First-principles data

When CePO4 [C2/m] is calculated with r²SCAN+U (remark: the magnetic order is undecided), the largest atomic moment is 0.96 μB, the magnetisation is 0.00 T and the lead of parallel spins over the best other order is 0.0 meV per magnetic atom.
We ran r²SCAN+rVV10 on FeScBr [P4/nmm, no. 129] (remark: the magnetic order is undecided) and found that its largest atomic moment is 2.55 μB, its magnetisation is 0.00 T, its size of the spin polarisation at Fermi level is 0.0 % and its lead of parallel spins over the best other order is -0.5 meV per magnetic atom.
We ran r²SCAN+U on Cs2U3Ti2O13 [R-3m, no. 166] (remark: the magnetic order is undecided) and found that its largest atomic moment is 0.89 μB, its magnetisation is 0.06 T and its lead of parallel spins over the best other order is 0.0 meV per magnetic atom.
When Na2BaCoV2O8 [P-3, no. 147] is calculated with r²SCAN+U (remark: the magnetic order is undecided), the largest atomic moment is 2.62 μB, the magnetisation is 0.19 T and the lead of parallel spins over the best other order is 0.0 meV per magnetic atom. Experiment gives Na2BaCoV2O8 (P-3m1) an ordered moment of 2.2 μB (for Co, 0.3 K, neutron powder diffraction).
We ran DFT (r2SCAN) on Rb4CoS4 [P-421c] and found that its largest atomic moment is 2.75 μB, its magnetisation is 0.00 T and its lead of parallel spins over the best other order is -11 meV per magnetic atom.
We ran r²SCAN+U on K2NiVBr6 [P2_1/c, no. 14] and found that its largest atomic moment is 2.66 μB, its magnetisation is 0.21 T and its lead of parallel spins over the best other order is 2 meV per magnetic atom.
We ran DFT (r2SCAN) on GdTh2Si6 [P6/mmm, no. 191] and found that its largest atomic moment is 7.08 μB, its magnetisation is 0.00 T, its size of the spin polarisation at Fermi level is 0.0 % and its lead of parallel spins over the best other order is -3 meV per magnetic atom.
When Mn2SiN4 [Fd-3m] is calculated with DFT (r2SCAN), the largest atomic moment is 2.49 μB, the magnetisation is 0.00 T and the lead of parallel spins over the best other order is -86 meV per magnetic atom.
When NaOsO3 [Fd-3m] is calculated with DFT (r2SCAN), the largest atomic moment is 1.13 μB, the magnetisation is 0.00 T and the lead of parallel spins over the best other order is -209 meV per magnetic atom. When NaOsO3 (perovskite, Pnma) is measured, the ordered moment is 1 μB (for Os).
When K2MnCl5 [P4/mmm, no. 123] is calculated with r²SCANh, the largest atomic moment is 3.68 μB, the magnetisation is 0.00 T and the lead of parallel spins over the best other order is -69 meV per magnetic atom.
We ran r²SCAN+rVV10 on Cs2SbBr2Cl4 [P4/mmm] (remark: the magnetic order is undecided) and found that its largest atomic moment is 0.15 μB, its magnetisation is 0.01 T, its size of the spin polarisation at Fermi level is 13 % and its lead of parallel spins over the best other order is 2 meV per magnetic atom.
When La4Cr3Os3O18 [Cm] is calculated with DFT (r2SCAN), the largest atomic moment is 2.17 μB, the magnetisation is 0.00 T and the lead of parallel spins over the best other order is -257 meV per magnetic atom.
We ran DFT (r2SCAN) on Mn2Fe2Ge [Cmcm, no. 63] and found that its largest atomic moment is 3.18 μB, its magnetisation is 0.00 T and its size of the spin polarisation at Fermi level is 0.0 %.
When NiFeO2F [P-1, no. 2] is calculated with r²SCAN+rVV10, the largest atomic moment is 3.71 μB, the magnetisation is 0.68 T and the lead of parallel spins over the best other order is -169 meV per magnetic atom.
When Eu3PI3 [R-3c, no. 167] is calculated with r²SCAN+rVV10, the largest atomic moment is 6.87 μB, the magnetisation is 1.01 T and the lead of parallel spins over the best other order is 2 meV per magnetic atom.
When K2CoFe2O6 [C222] is calculated with r²SCAN+U, the largest atomic moment is 3.61 μB, the magnetisation is 0.00 T and the lead of parallel spins over the best other order is -493 meV per magnetic atom.
We ran DFT (r2SCAN) on FeV2Se4 [Cmmm, no. 65] and found that its largest atomic moment is 3.48 μB, its magnetisation is 0.00 T and its size of the spin polarisation at Fermi level is 0.0 %.
When layered LiCrO2 [R-3m] is calculated with hybrid DFT (HSE06), the largest atomic moment is 2.43 μB, the magnetisation is 0.00 T and the lead of parallel spins over the best other order is -49 meV per magnetic atom. In the lab, it shows an ordered moment of 2.68 μB (for Cr, neutron diffraction).
When Ba4Co2O3(PO4)2 [R-3m, no. 166] is calculated with r²SCAN+U, the largest atomic moment is 2.42 μB, the magnetisation is 0.00 T and the lead of parallel spins over the best other order is -94.5 meV per magnetic atom.
We ran r²SCAN+U on CuMn2F6 [P21/c] and found that its largest atomic moment is 4.21 μB, its magnetisation is 0.00 T and its lead of parallel spins over the best other order is -39 meV per magnetic atom.
We ran r²SCAN+U on Sr2FeAlO5 [Ima2, no. 46] and found that its largest atomic moment is 3.92 μB, its magnetisation is 0.00 T and its lead of parallel spins over the best other order is -197 meV per magnetic atom.
We ran DFT (r2SCAN) on Na2BiF6 [P42/mnm] and found that its largest atomic moment is 0.14 μB.
When BiMnVO5 [P-1, no. 2] is calculated with r²SCAN+U+rVV10, the largest atomic moment is 4.16 μB, the magnetisation is 0.00 T and the lead of parallel spins over the best other order is -1 meV per magnetic atom.
When AgCrO3 [C2/c, no. 15] is calculated with r²SCAN+U, the largest atomic moment is 0.88 μB, the magnetisation is 0.17 T and the lead of parallel spins over the best other order is 4 meV per magnetic atom.